Calculated properties

crystal; symmetry; system; measured; method; result
rock-salt HfN; Fm-3m; -1.2% biaxial strain in the (110) plane; unstrained HfN (Fm-3m): volume = 11.53 Å³/atom (diffraction); r2SCAN; volume 11.4 Å³ per atom
rhombohedral Ag2In; R-3m, No. 166; -; -; revPBE; formation energy 0.03 eV per atom